With r2SCAN-L, we obtain for monoclinic Zn2CdGe3As6 in C2 a calculated band gap of 0.0 eV.
With HSE06, we obtain for PNO in I212121 (-3% biaxial strain in the (010) plane) a calculated band gap of 6.5 eV.
Calculations on cubic Pd4Al3In5 intermetallic in P-43m with LDA yield a calculated band gap of 0.0 eV.
Calculations on cubic MgHfIrAl intermetallic in F-43m with SCAN yield a calculated band gap of 1.1 eV.
With MVS, we obtain for Al5P2As3 in I-4m2 (at 6 GPa) a calculated band gap of 1.9 eV.
In experiments on CuInSe2 (I-42d), the band gap is 1.0 eV. With HSE06, we obtain for chalcopyrite copper indium diselenide a calculated band gap of 0.8 eV.
Calculations on CrGaV2O8 in C2/m with B3PW91 yield a calculated band gap of 4.1 eV.
Calculations on rhombohedral Pb3ZnSTe3 in R3m (in the Pb3CdSTe3 lattice) with PBE0 (remark: doubtful: the cells may differ in a second way, such as a distortion that only some of them made, so their differences needn't come from the stated change) yield a calculated band gap of 1.3 eV.
With r2SCAN, we obtain for tetragonal ZrPdAg intermetallic in P4/nmm a calculated band gap of 0.0 eV.
Calculations on Al2CO in I-42d with GW (G₀W₀@HSE06) yield a calculated band gap of 3.4 eV.
With PBEsol, we obtain for trigonal Sc3As2S in P-3m1 (+3.6% biaxial strain in (0001), no Poisson relaxation) a calculated band gap of 0.0 eV.
With HISS, we obtain for rhombohedral KNS3 in R3m a calculated band gap of 0.6 eV.
With DD-PBE0, we obtain for rhombohedral Ca2SSe in R-3m (uniaxial [0001] strain of +1.5%, laterally clamped) a calculated band gap of 3.4 eV.
With WC, we obtain for cubic PdAl2F6 (palladium aluminum fluoride) in Fm-3m (in the PdTl2F6 lattice) a calculated band gap of 0.7 eV.
Calculations on Cs2La2SSe3 in P3m1 (+0.75% biaxial strain in the (0001) plane) with HSE06 yield a calculated band gap of 3.1 eV.
Calculations on hexagonal radium sulfide in P63/mmc with HISS yield a calculated band gap of 3.4 eV.
With WC, we obtain for tetragonal Ba2SeH2 in I4/mmm (-0.5% biaxial strain parallel to (100)) a calculated band gap of 1.9 eV.
With HSE06, we obtain for K2SCl6 in Fm-3m a calculated band gap of 2.9 eV.
Measurements on unstrained InN (zincblende, F-43m) find a band gap of 0.61 eV (direct). Calculations on InN in F-43m (+2.4% uniaxial strain along [111]) with r2SCAN yield a calculated band gap of 0.0 eV.
With HSEsol+SOC, we obtain for orthorhombic Hf2Mo intermetallic in Cmcm (in the Ta2Mo lattice) a calculated band gap of 0.0 eV.
Calculations on monoclinic Ta2V2CN in Pm with HSE06 yield a calculated band gap of 0.0 eV.
With HSE06, we obtain for rhombohedral In3AlO6 (indium aluminum oxide) in R-3 a calculated band gap of 3.4 eV.
Calculations on cubic CaGeO3 perovskite in Pm-3m with HSE06 yield a calculated band gap of 2.8 eV.
Measurements on ZnO (F-43m) find a band gap of 3.27 eV (zinc blende). With HSE06, we obtain for ZnO in F-43m a calculated band gap of 2.2 eV.
Calculations on Co8N in Fm-3m (+4.5% shear strain between [001] and [110]) with PBEsol yield a calculated band gap of 0.0 eV.
With r2SCAN+rVV10, we obtain for hexagonal Zr5Zn intermetallic in P-62m (applied [1-100]–[11-20] shear of +2.25%) a calculated band gap of 0.0 eV.
In experiments on Zn0.75Mg0.25S (alloy, P63mc), the band gap is 3.95 eV (film, 300 K, optical transmission). Calculations on orthorhombic MgZn3S4 (magnesium zinc sulfide) in Pmm2 with mBJ yield a calculated band gap of 4.0 eV.
Calculations on tetragonal Mg4ZnGa intermetallic in P4/mmm with HSE06 yield a calculated band gap of 0.0 eV.
With HSE06, we obtain for orthorhombic Zr3AgAu5Al3 intermetallic in Imm2 a calculated band gap of 0.0 eV.
Calculations on tetragonal RbCoSe2 (rubidium cobalt selenide) in I-4m2 with PBEsol yield a calculated band gap of 0.0 eV.
Calculations on rhombohedral TaNb2Au6 intermetallic in R-3m (P = 4 GPa) with PBEsol yield a calculated band gap of 0.0 eV.
Calculations on cubic LiTiPtIn intermetallic in F-43m with HSEsol yield a calculated band gap of 1.4 eV.